Compound	Symmetry	System	experiment	Theory	Remark	Result
Li2ClF	P4/mmm, No. 123	-	-	LDA	-	energy of formation -2.41 eV per atom
PtCu4	Immm, No. 71	(001) slab, 6.6 Å film	-	MACE-MPA-0 (machine-learned potential)	-	surface energy 1.60 J/m²
Si3Ge5	P3m1, No. 156	-	-	AM05	-	computed widest gap near the Fermi level 0.362 eV; computed gap between filled and empty levels 0.362 eV
CdFeO2	R-3m, No. 166	-	-	PBE	-	lattice constant a 3.134 Å; lattice constant c 16.74 Å
InGa2AlAs4	P3m1, No. 156	neutral arsenic-site vacancy (V_As) (next to 3 Ga and 1 In), 32-atom cell, from the pure elements	-	PBE	doubtful: it includes the strain energy of another functional's geometry	defect formation energy 2.24 eV
LiSbS2	P21/m	-	-	GW (G0W0 from PBE)	doubtful: the step to a band edge, which was taken from another method's bands, may not hold here	computed band gap 0.59 eV
InTe	P63/mmc, No. 194	two-dimensional crystal, 2 layers	InTe (P63/mmc): band gap 2.1 eV (film, 1 layer, scanning tunnelling spectroscopy)	r²SCAN+rVV10	-	computed band gap 1.34 eV
ZrTe2	P-3m1	under -0.75% of biaxial strain in the (0001) plane	-	LDA	-	density of states within about 0.4 eV of the Fermi level 0.360 states/eV per atom
NaLiTa2O6	R3	neutral Li vacancy, 40-atom cell, from the pure elements	-	PET-OMat-S (machine-learned potential)	-	defect formation energy 3.70 eV
Y2ScInN4	R-3m, No. 166	(11-20) slab, 8.3 Å film	-	PBEsol	doubtful: it includes the strain energy of another functional's geometry	surface energy 2.37 J/m²
AgCu3O2	R-3m, No. 166	(0001) slab, 12.3 Å film	-	PBE+U	doubtful: it includes the strain energy of another functional's geometry	surface energy 0.24 J/m²
chalcopyrite CuAlTe2	-	(110) slab, 4.3 Å film	-	PBE	-	mean distance to the nearest neighbour 2.559 Å; distance between the film's outermost nuclei 3.163 Å; shortest distance between two atoms 2.516 Å